{"formula": "cuprite (cuprous oxide)", "case": "+0.8% (110) biaxial strain", "xc": "HSE06", "calculated band gap [eV]": 1.92, "expt.": "unstrained Cu2O (Pn-3m): band gap = 2.0 eV (0 K)"}
{"formula": "LiAgGa2", "sg": "Fm-3m", "xc": "PBEsol", "crystal density [g/cm^3]": 6.713, "nearest-neighbor distance averaged over all atoms [Å]": 2.733, "lattice parameter a [Å]": 6.313, "average Ag-site bond length (8 nearest neighbors) [Å]": 2.733}
{"formula": "CdHgZn2Te4", "sg": "R3m", "xc": "PET-OMAD-S (machine-learned potential)", "lowest zone-center optical phonon frequency (negative if imaginary) [cm⁻¹]": 21.23}
{"formula": "CoInCu", "sg": "P3m1", "xc": "MACE-MPA-0 (machine-learned potential)", "G_Hill [GPa]": 21.97, "modulus of elasticity (Hill average) [GPa]": 61.31, "C11 [GPa]": 119.5, "C12 [GPa]": 86.91, "C13 [GPa]": 75.19, "C33 [GPa]": 175.4}
{"formula": "WMoSi4", "sg": "P2", "xc": "AM05", "calculated band gap [eV]": 0.00}
{"formula": "HfTiS2Se2", "sg": "C2", "case": "in the HfSnS2Se2 lattice", "xc": "HSEsol", "calculated band gap [eV]": 2.12}
{"formula": "ErNi4P4", "sg": "I4/m", "xc": "PBE", "cell volume per atom [Å³/atom]": 13.6}
{"formula": "V2O5", "sg": "Cmmm", "xc": "PBE", "remark": "without LO-TO splitting", "maximum zone-center phonon frequency (no LO-TO splitting) [cm⁻¹]": 699, "expt.": "V2O5 (layered V2O5 (PDF 41-1426), Pmmn): highest zone-centre phonon = 996 cm⁻¹ (powder, operando Raman spectroscopy)"}